DFT results

compound; symmetry; case; method; remark; ω_max(Γ) [cm^-1]; measured
Li₄HfS₄; No. 121; -; HSE06; without LO-TO splitting; 447; -
K2Ga2S3Te; P3m1; at 1 GPa; r²SCAN+D3(BJ); without LO-TO splitting; 293; -
MoPt₂; No. 71; -0.5% uniaxial deformation along [100]; MEAM (force field); without LO-TO splitting; 207; -
AgGa3As2Se2; P-4m2; -; PBEsol; without LO-TO splitting; 269; -
YSeF; P4/nmm; -; PBEsol; without LO-TO splitting; 267; -
La₂P; No. 141; -; GAM; without LO-TO splitting; 217; -
Co₂AlSi₂; No. 164; -; HSE06; without LO-TO splitting; 440; -
β-silicon nitride; -; -; r²SCAN; without LO-TO splitting; 1069; highest zone-centre phonon = 1047 cm⁻¹ (Raman)
Ba₂LuO₃F; No. 129; -; PBEsol; without LO-TO splitting; 572; -
lithium hafnium chloride; No. 148; -1% uniaxial deformation along [112̄0]; HSE06+D3; without LO-TO splitting; 335; -
Pb₄SnS₅; No. 12; -; r²SCAN; without LO-TO splitting; 220; -
Na₂NiO₂; No. 164; -; CHGNet 0.3.0 (machine-learned potential); "doubtful: it relaxed to a cell whose proportions differ from the given one's by over 8%; without LO-TO splitting"; 576; -